Computed values

1. GeBi₂Te₄ (R-3m, no. 166), freestanding sheet, 1L nanosheet: r²SCAN (remark: doubtful: it includes the strain energy of another functional's geometry) formation energy -0.2 eV per atom
2. SnGeO₄ (P2₁/c, no. 14): PBE+D3(BJ) (remark: doubtful: it includes the strain energy of another functional's geometry) formation energy -1.7 eV per atom
3. YAl5N6 (C2/m): SCAN (remark: doubtful: it includes the strain energy of another functional's geometry) formation energy -1.4 eV per atom
4. orthorhombic germanium(II) selenide: PET-MAD-S 1.6 (machine-learned potential) (remark: doubtful: it includes the strain energy of another functional's geometry) formation energy -0.2 eV per atom [measured: formation enthalpy = -50.3 kJ/mol (298.15 K, fluorine combustion calorimetry)]
5. Sn₃GeTe₃SSe₄, freestanding sheet: PET-OMat-S (machine-learned potential) formation energy -0.2 eV per atom
6. Pt₅Pd₂NiSi₈ (Pm, no. 6): MACE-MPA-0 (machine-learned potential) formation energy -0.6 eV per atom
7. LaYC₂I₂ (Cm, no. 8): MACE-MPA-0 (machine-learned potential) (remark: doubtful: it includes the strain energy of another functional's geometry) formation energy -1.0 eV per atom
8. SnCSi₆ (Pm, no. 6): MACE-MPA-0 (machine-learned potential) formation energy 0.2 eV per atom
9. Sn₃Si (P1, no. 1): r²SCAN (remark: doubtful: it includes the strain energy of another functional's geometry) formation energy 0.2 eV per atom
10. zinc indium telluride (I-4, no. 82): SevenNet-l3i5 (machine-learned potential) formation energy -0.4 eV per atom
11. Cs₁₂O₂Br₅Cl₃ (R32, no. 155): PBE (remark: doubtful: it includes the strain energy of another functional's geometry) formation energy -1.6 eV per atom
12. Cs₂SiSe₃ (C2/m, no. 12): PET-OMat-S (machine-learned potential) formation energy -1.0 eV per atom
13. NaCl-type scandium monophosphide: PBEsol formation energy -1.6 eV per atom [measured: formation enthalpy = -343 kJ/mol (298 K, Knudsen effusion at 1767-2209 K)]
14. Ga3Al3Sb2P4 (Cm): r²SCAN (remark: doubtful: it includes the strain energy of another functional's geometry) formation energy -0.5 eV per atom
15. FeNi₃ZnAl₃ (P4mm, no. 99): PBE formation energy -0.5 eV per atom
16. BaSrZrTiO6 (F-43m): r²SCAN formation energy -3.5 eV per atom
17. Rb₂SnBr₃I₃ (Fmm2, no. 42): PBEsol formation energy -1.2 eV per atom
18. SrBiS₂F (P4/nmm, no. 129), freestanding sheet, 1L nanosheet: LDA (remark: doubtful: it includes the strain energy of another functional's geometry) formation energy -1.9 eV per atom
19. Sc₄InN₅ (I4/mmm, no. 139): PBEsol formation energy -1.6 eV per atom
20. ZrTaN₂ (C2/m, no. 12): LDA (remark: doubtful: it includes the strain energy of another functional's geometry) formation energy -2.0 eV per atom
21. BiPTa₂O₄Se₄ (Cm, no. 8): PBEsol formation energy -1.3 eV per atom
22. La₂Ni₃PdZn₃Ge₃ (P3m1, no. 156): PBEsol formation energy -0.5 eV per atom
23. Rb₂ClI (P4/mmm, no. 123): PET-OMat-S+D3(BJ) (machine-learned potential) formation energy -1.9 eV per atom
24. Co₄HfZrSi₄ (Cmmm, no. 65): r²SCAN (remark: doubtful: it includes the strain energy of another functional's geometry) formation energy -0.7 eV per atom